When LiCaLaN2 (P3m1) is calculated with r²SCAN+rVV10, the crystallographic density D_x is 4.51 g/cm³, the E_hull (compound itself excluded from the hull) is 36 meV/atom and the cohesive energy per atom is 4.62 eV/atom.
We ran PBEsol with the coupling to phonons on SrSn2 (P63/mmc) and found that its linear specific heat coefficient is 3.21 mJ/(mol K²).
When PbFCl-type lanthanum fluoroselenide (P4/nmm) is calculated with r2SCAN, the mean atomic volume is 21 Å³ per atom.
When Ba2ScVO6 (Fm-3m) is calculated with r2SCAN, the crystallographic density D_x is 5.95 g/cm³, the E_hull (compound itself excluded from the hull) is 83 meV/atom and the cohesive energy per atom is 6.20 eV/atom.
We ran PBEsol on NbSiAs (P4/nmm) and found that its phonon-limited electrical resistivity at 300 K in the lowest-resistivity direction is 35.01 μΩ-cm, its ρ_max/ρ_min over crystal directions is 1.39, its phonon contribution to the electrical resistivity at 77 K (Ziman formula) is 4.93 μΩ-cm, its temperature coefficient of the phonon-limited resistivity at 300 K is 0.38 % per K, its Drude scattering time τ at 300 K is 27.8 fs and its Drude plasma frequency ω_p from PBEsol is 2.14 eV.
We ran r2SCAN on ZrBrCl (C2/m) and found that its theoretical direct gap E_g^dir is 0.71 eV.
When PdV2O6 (P2/m) is calculated with r2SCAN (remark: without LO-TO splitting), the highest phonon wavenumber at q = 0 (without LO–TO splitting) is 1019 1/cm.
We ran HSE06 on half-Heusler ScRhTe and found that its theoretical electronic band gap is 1.0 eV.
We ran r2SCAN on Mg2IrH6 (Fm-3m) and found that its crystallographic density D_x is 5.63 g/cm³, its E_hull (compound itself excluded from the hull) is 113 meV/atom, its cohesive energy per atom is 3.02 eV/atom and its total density of states (TDOS) at E_F is 0.27 per eV per atom.
When ZrV2H3 (R-3m) (compare: mixture) is calculated with PBEsol against the same mixture, the PBEsol energy relative to the mixture of competing phases is 62 meV/atom.
We ran r²SCAN+D4 on WTe2O7 (Pmn21) and found that its E_hull (compound itself excluded from the hull) is 65 meV/atom.
We ran LDA on Li3Al2Nb3O12 (R3) and found that its formation energy from the elements is -3.0 eV/atom.
We ran r2SCAN on strontium perrhenate (SrRe2O8) (P4/nbm) (remark: without LO-TO splitting) and found that its highest phonon wavenumber at q = 0 (without LO–TO splitting) is 1030 1/cm.
We ran the Bethe-Salpeter equation (on r²SCAN's bands) on sodium hydride (NaH) (Fm-3m) and found that its lowest singlet exciton binding energy from the Bethe–Salpeter equation is 1.367 eV, its energy of the first bright exciton relative to the lowest singlet exciton is 0.000 meV, its first bright exciton's total oscillator strength is 40.87 per nm³, its first bright exciton's oscillator strength in its most strongly absorbed polarisation is 40.9 per nm³ and its singlet–triplet energy gap ΔE_ST is 544.2 meV.
We ran PBE on Li2CaC6P (P3m1) and found that its crystallographic density D_x is 2.10 g/cm³, its E_hull (compound itself excluded from the hull) is 32 meV/atom, its cohesive energy per atom is 5.87 eV/atom and its total density of states (TDOS) at E_F is 0.17 per eV per atom.
When K7Na3Cl10 (R-3m) is calculated with r2SCAN, the high-frequency dielectric constant is 2.31, the lowest optical phonon frequency is 26 1/cm, the frequency of the highest optical mode at the Γ point (LO–TO splitting included) is 226 1/cm and the vibrational frequency of sodium moving in phase with its own copies is 139 1/cm.
When LiTlHPO3 (monoclinic, C2) is measured, the density is 4.91 g/cm³ (single crystal). When LiTlHPO3 (P3) is calculated with r²SCAN+rVV10, the crystallographic density D_x is 4.58 g/cm³, the E_hull (compound itself excluded from the hull) is 52 meV/atom and the cohesive energy per atom is 4.39 eV/atom.
We ran r2SCAN on Rb2NaBN2 (I4/mmm) and found that its crystallographic density D_x is 3.00 g/cm³, its E_hull (compound itself excluded from the hull) is 162 meV/atom and its cohesive energy per atom is 3.47 eV/atom.
When Rb2Ca2TeO6 (C2/m) is calculated with phonons at Γ and the response to a field (r²SCAN), the AMSET input static dielectric constant ε_0 is 8.0 and the polar phonon effective energy ħω_eff is 42 meV.
We ran r2SCAN on TlAg(CN)2 (P4/mmm) and found that its net magnetization is 0.0 Bohr magnetons per atom.
In the lab, K3SbSe4 (R3c) shows a volume of 31.74 Å³/atom (diffraction). We ran r²SCAN+rVV10 on K3SbSe4 (I-43m) and found that its mean atomic volume is 31 Å³ per atom.
When collapsed tetragonal CaFe2As2 (I4/mmm) is calculated with PBEsol, the net magnetization is 0.0 Bohr magnetons per atom.
As measured, CuAlSe2 (I-42d) has a static permittivity of 8.28 (in the basal plane, polarised infrared reflectivity). When chalcopyrite CuAlSe2 (I-42d) is calculated with r2SCAN, the static k value is 9.
We ran a calculation of effective masses (r²SCAN on HSE06's structure, without spin-orbit coupling) on CaMg3GeN4 (Cm) and found that its average hole effective mass (r2SCAN) is 1.21 m₀, its electron density-of-states effective mass is 0.27 m₀, its lightest principal electron mass is 0.21 m₀, its electron effective mass in the heaviest direction is 0.38 m₀, its interband spacing to the next-higher band at the electron band edge is 2.48 eV and its hole density-of-states effective mass is 3.56 m₀.